Simulation summary

When monoclinic Sn3TaS5Se3 (Pm) is calculated with rVV10, the E_f is -0.55 eV/atom.

We ran GGA-PBEsol on gamma-nickel orthosilicate (+1.6% biaxial strain parallel to (110), zero out-of-plane strain) and found that its magnetic moment per atom is 0.57 μB per atom.

When Zr2Co (I4/mcm) is calculated with PET-OMat-S (machine-learned potential), the cell volume per atom is 18.5 Å³/atom. As measured, Zr2Co (I4/mcm) has a volume of 18.62 Å³/atom (diffraction).

We ran mBEEF on trigonal CaAl2C2 (calcium aluminum carbide) (P-3m1) ((0001) plane strained biaxially by -2.4%) and found that its calculated smallest valence-to-conduction band gap at the same k-point is 2.328 eV.